Calculated properties

* monoclinic Sn4S7Se in No. 6: PET-OMAD-S+D3(BJ) (machine-learned potential) (remark: without LO-TO splitting) highest optical phonon frequency at Γ 347 1/cm
* In5AlP5As in P3m1, +2.4% uniaxial strain along [1-100]: HSE03 theoretical band gap Eg 1.0 eV
* hexagonal WReSe4 in No. 187: PBE+D3(BJ) atomic volume 19 Å³ per atom
* tetragonal AgCoAl in No. 107, (001) in-plane biaxial strain of +4.5%: MACE-MPA-0 (machine-learned potential) atomic volume 14 Å³ per atom
* wurtzite LiBr in P63mc: rSCAN atomic volume 25 Å³ per atom; vs expt.: LiBr (Fm-3m): volume 20.81 Å³/atom (diffraction)
* In2GaAlO6 in P-6m2: PBEsol (remark: doubtful) hole effective mass (harmonic mean over directions) 1.820 mₑ
* tetragonal SrPd2As2 in No. 139, (001) in-plane biaxial strain of +3%: PET-OMat-S (machine-learned potential) atomic volume 21 Å³ per atom
* tetragonal Cd7Si in No. 123, +1% uniaxial strain parallel to [001]: PW91 near-Fermi-level density of states (DOS, window half-width ≈ 0.2 eV) 0.349 states/eV per atom
* rhombohedral CdZn3SSe3 in No. 160: PBEsol Debye temperature from elastic constants 256.5 K
* tetragonal NaMnAs in No. 129: TASK conduction-band effective mass 1.61 mₑ
* CuAu-ordered Ga2PAs: PBEsol (remark: doubtful) low-frequency dielectric constant 14
* trigonal CrFe2F9 in No. 164: PBE+U atomic volume 15 Å³ per atom
* rhombohedral Ti2O3 in No. 166, at 1.5 GPa: GFN1-xTB (tight binding) (remark: doubtful: it relaxed to a cell whose proportions differ from the given one's by over 8%) atomic volume 20 Å³ per atom; vs expt.: Ti2O3 (R-3c) at ambient pressure: volume 10.53 Å³/atom (diffraction)
* trigonal CaCdZnSb2 in No. 156, (0001) in-plane biaxial strain of +2%, no out-of-plane cell relaxation: LDA theoretical band gap Eg 0.0 eV
* monoclinic InAlSe2 in No. 8, -2% uniaxial strain parallel to [100]: PBE+D3(BJ) hole effective mass (harmonic mean over directions) 0.362 mₑ, strain energy per atom 1.860 meV/atom, uniaxial stress (+ tensile, − compressive) -1.167 GPa
* α-NiS in P63/mmc, -1% biaxial strain in the (0001) plane: MACE-MPA-0 (machine-learned potential) atomic volume 13 Å³ per atom; vs expt.: unstrained NiS (P63/mmc): volume 13.71 Å³/atom (300 K, diffraction)
* orthorhombic Cu2MnSn in No. 63: WC magnetic moment per atom 0.9 μ_B/atom; vs expt.: Cu2MnSn (Heusler, Fm-3m): saturation moment per atom 1.03 μB (0 K)
* orthorhombic Sc3AlN4 in No. 65: GW (G0W0@PBE) theoretical band gap Eg 1.0 eV
* trigonal SiC in No. 156: PBE near-Fermi-level density of states (DOS, window half-width ≈ 0.2 eV) 0.271 states/eV per atom
* tetragonal BaSrHfTiO6 in No. 129, (001) in-plane biaxial strain of -0.75%: PBE (remark: doubtful) hole effective mass (harmonic mean over directions) 1.452 mₑ
* hexagonal YSeH in No. 187, +1.2% uniaxial strain parallel to [11-20]: PET-OMAD-S+D3(BJ) (machine-learned potential) strain energy per atom 1.189 meV/atom, uniaxial stress (+ tensile, − compressive) 2.069 GPa
* orthorhombic CoCu3 in No. 65, +2% uniaxial strain parallel to [100]: PBEsol unit-cell edge length a 5.154 Å, unit-cell parameter b 7.090 Å, unit-cell parameter c 2.456 Å, density 9.235 g/cm³, average nearest-neighbour interatomic distance 2.456 Å, minimum first-shell distance around Cu 2.456 Å
* α-Si3N4 in No. 159: PBE min. optical phonon freq. at Γ (imag. as negative) 194.2 1/cm
* orthorhombic EuZnSi in No. 71: PBEsol near-Fermi-level density of states (DOS, window half-width ≈ 0.2 eV) 1.710 states/eV per atom, spin polarisation near the Fermi level 90.01 %, maximum local spin moment 6.499 μB